Experimentally, AlLaO3 (perovskite) has a band gap of 5.6 eV (d-state bandgap). Within r2SCANh, cubic AlLaO3 is found to have a calculated band-gap energy of 4.78 eV. Within v2-sregTM, Rb2AgF5 (P4/mmm) (-1.5% uniaxial strain along [100], other dimensions held) is found to have a calculated band-gap energy of 0.00 eV. When C18H12 (C2/c) is measured, the optical gap is 3.3 eV (20 K, transmission EELS). C18H12 (C2/c) was studied in SOGGA11-X, where its calculated band-gap energy equals 4.63 eV. Within DFT (PBEsol), Mn3TaZr2 (P4/mmm) is found to have a calculated band-gap energy of 0.00 eV. Experimentally, SnO2 (P42/mnm) has a band gap of 3.3 eV (powder, diffuse-reflectance absorption edge). pyrite-type SnO2 (Pa-3) was studied in LC-ωPBE, where its calculated band-gap energy equals 8.12 eV. Within evGW@r2SCAN, BrPdS (C2/m) (under biaxial strain of +3% in the (001) plane, other dimensions fixed) is found to have a calculated band-gap energy of 1.99 eV. Within DFT (PBEsol), C2H6Cl2SSe (P2_1) is found to have a calculated band-gap energy of 2.66 eV. Co3Mn5Nb3Zn (P3m1) was studied in OFR2, where its calculated band-gap energy equals 0.00 eV. Fe2MnPd (Fm-3m) (at 15 GPa) was studied in PBEsol+DMFT, where its calculated band-gap energy equals 0.00 eV. In experiments on NbS2 (phase not stated), the band gap is 0 eV (a metal, no gap). NbS2 (C2/m) was studied in PBEsol+DMFT, where its calculated band-gap energy equals 0.00 eV. CoCuIn (I4mm) (at a pressure of 8 GPa) was studied in HISS, where its calculated band-gap energy equals 0.00 eV. O2SbTi3 (P-3m1) (at a pressure of 12 GPa) was studied in optB88-vdW, where its calculated band-gap energy equals 0.00 eV.